Within DFT-r2SCAN, neutral hydrogen in an interstitial position (H_i) in rhombohedral CaB3C3 (space group #160) (28-atom host supercell, chemical potentials taken from the elemental phases) is found to have a formation energy of 1.40 eV.

The (001) surface of Ti2C (space group Fd-3m) (6.4 Å film) was studied in DFT (LDA), where its surface energy equals 2.36 J/m².

Within DFT-PBEsol, a hafnium dopant on a silicon site (HfSi) in cubic Zr3SiO8 (space group #215) (substituted fraction x = 1/4) is found to have a lattice constant a of 5.040 Å, a mean distance from the doped site to its 4 nearest neighbours of 1.978 Å and a change in volume per atom of 1.713 %.

Within DFT-r2SCAN, monoclinic NbW3S8 (space group #6) is found to have a calculated band gap of 0.00 eV.

HfSTe (space group P3m1) was studied in PBE+D3(BJ), where its lattice constant a equals 3.739 Å and its lattice constant c equals 6.237 Å.

Bi4SeS3I4 (space group Pm) was studied in PET-MAD-S 1.6 (machine-learned potential), where its formation energy equals -0.58 eV per atom.

monoclinic Cu3Al4 (space group #12) was studied in EAM (force field) (remark: doubtful: it relaxed to a cell whose proportions differ from the given one's by over 8%), where its volume equals 13.3 Å³ per atom.

Ge substituting for P in Na4HgP2 (space group R-3m) (1 in 8) was studied in AM05 (remark: doubtful: it includes the strain energy of another functional's geometry), where its substitution energy equals 1.50 eV.

the tetragonal ordered Mg0.8Cd0.2Ag (110) surface (space group #123) (d_slab = 9.5 Å) was studied in PET-OMAD-S (machine-learned potential), where its surface energy equals 0.88 J/m².

A neutral fluorine vacancy (VF) in alpha-aluminum fluoride (space group #167) (Al-rich case, periodic cell with 32 atoms) was studied in DFT-r2SCAN, where its formation energy equals 2.14 eV.

Within GLLB-SC, a 2D form of α-germanium selenide (thickness of 2 layers) is found to have a calculated band gap of 1.79 eV. Experiment gives GeSe (Pnma) a band gap of 1.26 eV (nanostructure, 4 layers, diffuse reflectance).

In2GaAlSb4 (space group Cm) was studied in DFT (LDA) (remark: doubtful: so small a gap may close between the k-points), where its calculated band gap equals 0.08 eV.

Within DFT-r2SCAN, rhombohedral InGaCuO4 (space group #160) (remark: doubtful) is found to have a density of states within about 0.4 eV of the Fermi level of 0.156 states/eV per atom and a spin polarisation near the Fermi level of -88.64 %.

monoclinic InGa2Al3P3As3 (space group #8) was studied in GFN1-xTB (tight binding), where its shear modulus (Hill average) equals 28.62 GPa, its Young's modulus (Hill average) equals 74.47 GPa, its highest zone-centre vibration of the computed cell equals 390.6 cm⁻¹, its energy of mixing from GaAlPAs and InAlPAs in the R3m structure equals -41.91 meV/atom, its Poisson's ratio (Hill average) equals 0.301 and its Vickers hardness (empirical estimate) equals 4.322 GPa.

Within DFT-PBEsol, the (001) facet of cubic ruthenium dioxide (RuO2) (space group #205) (d_slab = 4.8 Å) is found to have a density of states within about 0.2 eV of the Fermi level of 0.586 states/eV per atom.

Within DFT-PBEsol, a phosphorus dopant on a sulfur site (PS) (site 3 of 4) in monoclinic Nb3S2O2 (space group #6) (x_P = 12.5%) is found to have a density of states within about 0.4 eV of the Fermi level of 0.416 states/eV per atom.

Within DFT (LDA), a 2D form of monoclinic ordered Cd0.5Mg0.5Cl2 (space group #12) (thickness of 5 layers) is found to have an ionization potential of 7.99 eV.

Within DFT-HSE06, orthorhombic Y3InAlN5 (space group #44) is found to have a calculated band gap of 1.98 eV.

Within LAK, the alpha-cristobalite silica (100) surface (space group #92) (d_slab = 10.2 Å) is found to have an ionization potential of 7.46 eV. Measurements on SiO2 (amorphous) find an ionisation energy of 9.4 eV.

orthorhombic Ta2NbSi6 (space group #21) was studied in PET-OMAD-S (machine-learned potential), where its formation energy equals -0.61 eV per atom.

the hexagonal LiCuS (11-20) surface (space group #194) (d_slab = 7.8 Å) was studied in DFT-r2SCAN, where its surface energy equals 0.51 J/m².

Within HSE06@PBE, a 2D form of monoclinic CaCdBr4 (space group #10) (layer number N = 1) is found to have a calculated smallest direct gap of 4.574 eV.

A 2D form of rhombohedral GeSiO3 (space group #148) (thickness of 2 layers) was studied in rev-vdW-DF2, where its mean electron effective mass equals 1.03 electron masses.

Within WC, the rhombohedral Si3C (11-20) surface (space group #160) (d_slab = 4.9 Å) is found to have a density of states within about 0.2 eV of the Fermi level of 0.376 states/eV per atom.

An antimony dopant on a tellurium site (SbTe) (site 2 of 2) in trigonal K9Te3H2F (space group #164) (substituted fraction x = 1/6) was studied in DFT-PBEsol, where its net spin moment of the cell equals 1 μB.

Within DFT-PBEsol, a bismuth dopant on a selenium site (BiSe) in tetragonal Li4BaSe2I2 (space group #123) (substituted fraction x = 1/8) (remark: doubtful: it includes the strain energy of another functional's geometry) is found to have a substitution energy of 3.41 eV.

Within PET-MAD-S 1.6 (machine-learned potential), a neutral nitrogen vacancy (VN) in trigonal Nb2CN (space group #164) (biaxially strained by +2% in the (0001) plane, supercell of 36 atoms, pure-element chemical potentials) is found to have a formation energy of 2.14 eV.

A neutral In vacancy in antiperovskite La3InN (space group Pm-3m) (40-atom cell, from the pure elements) was studied in DFT-PBEsol, where its formation energy equals 3.30 eV.

Within DFT-PBE, a gallium dopant on an aluminum site (GaAl) in orthorhombic MoNiCuAl (space group #47) (x_Ga = 25%) is found to have a density of states within about 0.4 eV of the Fermi level of 0.961 states/eV per atom.

Within DFT-PBE, tetragonal Sr2SnBiP2 (space group #99) is found to have a volume of 30.0 Å³ per atom.

the monoclinic Na2CoRuO4 (010) surface (space group #12) (d_slab = 6.1 Å) was studied in DFT-PBE, where its mean distance to the nearest neighbour equals 2.028 Å, its distance between the film's outermost nuclei equals 5.213 Å and its shortest distance between two atoms equals 1.921 Å.

Neutral hydrogen in an interstitial position (H_i) in tetragonal TiHfCN (space group #123) (32-atom host supercell, chemical potentials taken from the elemental phases) was studied in DFT-PBEsol, where its formation energy equals 1.33 eV.